crystal; space group; case; functional; calculated minimum direct band gap [eV]; experiment
Pb5Ge3O11; P3; -; r2SCANh; 3.57; band gap 3.2 eV (single crystal, approximate)
InSb2Se4Br; C2/m; on the r2SCAN+rVV10 structure; r2SCANh; 1.78; band gap 1.35 eV (UV-vis diffuse reflectance)